Simulation summary

Formula  Symmetry  Functional  Remark  Result  measured
rock-salt MgSe  Fm-3m  HSEsol  -  calculated least direct gap 3.60 eV; calculated band gap with spin-orbit coupling 2.51 eV; density 4.28 g/cm³  density 4.2 g/cm³ (rock salt); MgSe (zinc blende, F-43m): band gap 4.05 eV (300 K); MgSe (zincblende, F-43m): band gap 4.0 eV
PtSSe  P3m1  DFT-HSE06  -  calculated least direct gap 1.23 eV  -
SrFeTeO6  C2  DFT-HSE06  -  calculated least direct gap 2.20 eV  -
BiS₆Y₃  P2₁/m  DFT-HSE06  -  calculated least direct gap 2.71 eV  -
rippite (KNbO₇Si₂)  -  DFT-HSE06  -  calculated least direct gap 5.43 eV; density 3.18 g/cm³; energy above competing phases -18 meV/atom  -
O₁₂ReSc₆  R3̄  DFT-HSE06  -  calculated least direct gap 1.77 eV; calculated band gap with spin-orbit coupling 1.68 eV  -
SSe₂Zn₃  Cc  DFT-HSE06  -  calculated least direct gap 2.74 eV  -
MgSn2O5  Cmcm  r2SCANh  -  calculated least direct gap 3.70 eV; calculated band gap with spin-orbit coupling 3.54 eV; density 5.52 g/cm³; energy above competing phases 59 meV/atom  -
DyTiO3Cl  C2/m  DFT-HSE06  4f levels left out  calculated least direct gap 5.00 eV; calculated band gap with spin-orbit coupling 4.97 eV  -
Ge₃O₉Sb₂  P6₃/m  HSE06+D3  -  calculated least direct gap 4.87 eV; density 4.88 g/cm³; energy above competing phases 46 meV/atom  -
O₆Si₂Sn  C2/c  DFT-HSE06  -  calculated least direct gap 5.33 eV  -
K₂O₇Zn₆  P4₂/mnm  r2SCANh  -  calculated least direct gap 2.30 eV; density 5.00 g/cm³; energy above competing phases 6 meV/atom  -
K₂MgSnTe₄  I4̄2m  DFT-HSE06  -  calculated least direct gap 1.89 eV; density 4.33 g/cm³; energy above competing phases -18 meV/atom  -
BaO₆SrTi₂  I4mm  DFT-HSE06  -  calculated least direct gap 3.34 eV  BaO6SrTi2 (alloy, Pm-3m): smallest direct gap 3.96 eV (film, optical transmittance)
Ca2Mn3O8  C2/m  DFT-HSE06  -  calculated least direct gap 3.57 eV  -
PbGeSe2  Pm  DFT-HSE06  -  calculated least direct gap 0.95 eV  -
M'-type GdO₄Ta  -  DFT-HSE06  -  calculated least direct gap 6.10 eV  -
ilmenite NiO₃Ti  R3̄  DFT-HSE06  -  calculated least direct gap 4.23 eV  -
ITaTe₄  P1̄  DFT-HSE06  -  calculated least direct gap 0.69 eV; calculated band gap with spin-orbit coupling 0.56 eV  -
BrNa₃O  Pm3̄m  DFT-HSE06  -  calculated least direct gap 3.38 eV  -
β-Ga₂Se₃  Cc  DFT-HSE06  -  calculated least direct gap 2.11 eV; calculated band gap with spin-orbit coupling 2.05 eV  band gap 1.98 eV (β, 300 K, electrical), band gap 1.98 eV (β, 300 K, indirect, optical absorption)
GaNb₃O₉  Pmma  DFT-HSE06  -  calculated least direct gap 3.77 eV; calculated band gap with spin-orbit coupling 3.71 eV  -
AlO₃Rh  P6₃/mmc  DFT-HSE06  -  calculated least direct gap 3.85 eV; calculated band gap with spin-orbit coupling 3.85 eV  -
NaS₂Sb  C2/m  DFT-HSE06  -  calculated least direct gap 0.77 eV; calculated band gap with spin-orbit coupling 0.75 eV  NaS2Sb (C2/c): optical gap 1.73 eV (at room temperature, by diffuse reflectance, on a powder); NaS2Sb (alloy, Fm-3m): smallest direct gap 2.0 eV (film, optical absorption)